We ran GW (G0W0@PBEsol) on BN [Fmm2] (+1% biaxial strain in the (010) plane, other dimensions held) and found that its calculated smallest direct gap is 6.142 eV. Measurements on BN (hexagonal (h-BN), P63/mmc) find a smallest direct gap of 6.4 eV (film, 300 K, photocurrent spectroscopy). We ran HSE06@PBE on antifluorite Na₂Se (at 2 GPa) and found that its calculated band gap is 3.2 eV. We ran DFT-LDA on wurtzite SiGe (+1.2% biaxial strain in the (0001) plane) and found that its volume is 21 Å³ per atom. When body-centered tetragonal In (at 2 GPa) is calculated with r²SCAN (remark: doubtful: it relaxed to a cell whose proportions differ from the given one's by over 8%), the density of states within about 0.2 eV of the Fermi level is 0.394 states/eV per atom, the mean Fermi velocity is 16.54 10⁵ m/s, the Drude plasma energy (mean over directions) is 11.01 eV, the Drude plasma energy (in the basal plane) is 10.73 eV, the Drude plasma energy (along c) is 11.56 eV and the resistivity times mean free path, ρλ (mean over directions) is 7.141 10⁻¹⁶ Ω m². As measured, In (I4/mmm) at ambient pressure has a plasma energy of 10.9 eV (unrestricted Drude plus two-Lorentz fit). When Li₂CN₂ [I4/mmm] (at 3 GPa) is calculated with GGA-PBEsol, the change in volume is -5.541 %. We ran GGA-PBEsol on MgGeN₂ [P3m1] and found that its shear modulus (Hill average) is 70.96 GPa, its Young's modulus (Hill average) is 181.5 GPa, its elastic constant C11 is 249.0 GPa, its elastic constant C12 is 96.29 GPa and its elastic constant C13 is 65.97 GPa. When W₃Ag [Pm-3m] is calculated with PBE+SOC, the calculated band gap is 0.0 eV. When AlB2-type LuB₂ is calculated with GGA-PBEsol, the density of states within about 0.2 eV of the Fermi level is 0.289 states/eV per atom, the mean Fermi velocity is 6.908 10⁵ m/s, the Drude plasma energy (mean over directions) is 5.900 eV, the Drude plasma energy (in the basal plane) is 6.021 eV, the Drude plasma energy (along c) is 5.652 eV and the resistivity times mean free path, ρλ (mean over directions) is 10.04 10⁻¹⁶ Ω m². When wurtzite BeO [P63mc] is calculated with WC, the mean electron effective mass is 0.54 electron masses. We ran LDA (VWN) on rock-salt BaSe [Fm-3m] and found that its calculated smallest direct gap is 1.997 eV. Measurements on it find a smallest direct gap of 3.66 eV (NaCl type, single crystal, 2 K, direct gap at X point). When Ge2SiC [P-4m2] (-3% biaxial strain in the (001) plane) is calculated with GGA-PBEsol, the transverse speed of sound in a polycrystal is 3.754 km/s and the elastic Debye temperature is 497.6 K. When SiO₂ [I4₁/amd] is calculated with PET-MAD-S 1.6 (machine-learned potential), the volume is 9 Å³ per atom. Experimentally, SiO2 (P3121) has a volume of 12.58 Å³/atom (diffraction). We ran rVV10 on D022 TiAl3 [I4/mmm] and found that its volume is 16 Å³ per atom. We ran GGA-PBE on hcp Cd and found that its resistivity times mean free path, ρλ (along c) is 10.07 10⁻¹⁶ Ω m². We ran GW (G0W0@PBE) on GeSi₃ [P-4m2] (+1.5% shear strain between [110] and [001]) and found that its calculated smallest direct gap is 1.083 eV. When rhombohedral Al4C3 [R-3m] (+0.8% uniaxial strain along [0001]) is calculated with GGA-PBEsol, the shear modulus (Hill average) is 113.0 GPa, the Young's modulus (Hill average) is 275.0 GPa, the elastic constant C11 is 329.6 GPa, the elastic constant C12 is 119.2 GPa and the elastic constant C13 is 51.18 GPa. When Be [P6₃/mmc] is calculated with GGA-PBEsol, the volume is 8 Å³ per atom. As measured, Be (P63/mmc) has a volume of 8.11 Å³/atom (diffraction). We ran PET-OMat-S (machine-learned potential) on ScInN₂ [P4/mmm] and found that its formation energy is -0.8 eV per atom. When rock-salt NaBr [Fm-3m] (-0.5% biaxial strain in the (110) plane) is calculated with r²SCAN, the volume is 26 Å³ per atom. When unstrained NaBr (Fm-3m) is measured, the volume is 26.65 Å³/atom (305 K, diffraction). When Li₈TeS₃ [Pm-3m] is calculated with GGA-PBEsol, the birefringence (extraordinary less ordinary index) is 0.000. When GaAl₂As₃ [I-4m2] is calculated with GGA-PBEsol, the volume is 23 Å³ per atom. When GaP (-0.8% biaxial strain in the (001) plane) is calculated with GGA-PBEsol (remark: without LO-TO splitting), the highest zone-center phonon frequency is 361 cm⁻¹. In the lab, unstrained GaP (F-43m) shows a highest zone-centre phonon of 364.8 cm⁻¹ (far-infrared ellipsometry). When half-Heusler HfPtGe [F-43m] is calculated with DFT-LDA (remark: without LO-TO splitting), the highest zone-center phonon frequency is 187 cm⁻¹. When AgScS₂ [R-3m] is calculated with GGA-PBEsol (remark: without LO-TO splitting), the highest zone-center phonon frequency is 290 cm⁻¹.